DFT results

Crystal & Space group & Case & Method & Remark & Result & measured \\
\hline
BiSeBr & R3m & - & rev-vdW-DF2 & without LO-TO splitting & maximum zone-center phonon frequency (no LO-TO splitting) 181 cm⁻¹ & BiSeBr (Pnma): highest zone-centre phonon = 180 cm⁻¹ (film, Raman) \\
ScInF4 & C2/c & - & r2SCAN meta-GGA & without LO-TO splitting & maximum zone-center phonon frequency (no LO-TO splitting) 568 cm⁻¹ & - \\
LiPd2Au9 & P-3m1 & - & PET-OMat-S (machine-learned potential) & without LO-TO splitting & maximum zone-center phonon frequency (no LO-TO splitting) 272 cm⁻¹ & - \\
Nb$_5$Mo & Cmmm, orthorhombic & -1.2% uniaxial strain along [010] & LDA (VWN) & - & near-Fermi-level density of states (DOS, window half-width ≈ 0.2 eV) 1.265 states/eV per atom & - \\